CsReBr4 (Pbca): theory against experiment

Volume. Calculations give 33.76 Å³/atom with r2SCAN+rVV10. Measurements give 34.55 Å³/atom (diffraction).

Density. Calculations give 5.24 g/cm³ with r2SCAN+rVV10. Measurements give 5.11 g/cm³ (single crystal, X-ray density, X-ray diffraction).